HSEsol gives AgSnF$_{6}$ (P-1, triclinic) a V/N of 15.3 Å³/atom. In the lab, it shows a volume of 14.73 Å³/atom (diffraction). the Boltzmann equation for a metal (on r2SCAN's electron-phonon coupling, with PBEsol's spin-orbit correction) gives SrMg$_{2}$Au$_{4}$ (I4/mmm, tetragonal) a conduction-electron mean free path at 300 K calculated with r2SCAN plus any correction for spin-orbit interaction of 16.9 nm, an intrinsic (phonon-limited) resistivity ρ$_{e}$-ph at T = 300 K (r²SCAN plus SOC correction, if any) of 13.03 μΩ cm, an electrical resistivity of a square nanowire 8 nm wide at 300 K (r2SCAN, with any SOC correction) of 33.3 μΩ cm, a Drude relaxation time at 300 K (r2SCAN, with any spin-orbit correction) of 16.9 fs, a resistivity anisotropy ρ$_{max}$/ρ$_{min}$ of 1.50 and a ρ$_{el}$-ph (T = 300 K, lowest-resistivity direction) of 11.58 μΩ cm. r²SCAN gives O3-NaScO$_{2}$ a lattice contribution to the thermal conductivity along a at 300 K (Boltzmann transport, r2SCAN functional) of 15.43 W m⁻¹ K⁻¹, a b-axis lattice thermal conductivity at 300 K from the Boltzmann transport equation with r2SCAN of 15.43 W m⁻¹ K⁻¹, a lattice contribution to the c-axis thermal conductivity at 300 K from Boltzmann transport theory at the r2SCAN level of 6.93 W m⁻¹ K⁻¹, a phonon mean-free-path at a normalised accumulated thermal conductivity of 0.5 at 300 K (Peierls–Boltzmann equation, r²SCAN) of 15.7 nm, an average LTC at 300 K excluding isotope scattering, from r2SCAN Boltzmann transport calculations of 12.60 W m⁻¹ K⁻¹ and a 4-phonon to total scattering rate ratio for heat-carrying modes (phonon BTE, r2SCAN, 300 K) of 8.6 %. r²SCAN predicts that Rb$_{3}$Mn$_{2}$Br$_{7}$ (110) (I4/mmm, tetragonal) has an E$_{surf}$ of 0.20 J/m^2. r2SCAN+DMFT at 600 K with a fixed double counting gives ErNiSb2 (P4/nmm) (remark: with mostly assumed scattering) a paramagnetic DMFT electronic thermal conductivity at 600 K of 45.3 W m⁻¹ K⁻¹. r²SCAN predicts that AgCuVO$_{4}$ (010) (Pnma, orthorhombic) has an ionization energy of 6.25 eV. r²SCAN predicts that ScNi$_{4}$As$_{2}$ (110) (P4$_{2}$/mnm, tetragonal) (NM calculation) has an E$_{surf}$ of 1.53 J/m^2. r²SCAN predicts that AgHg$_{6}$F$_{12}$ (R-3, rhombohedral) has an E$_{f}$ of -1.49 eV/atom.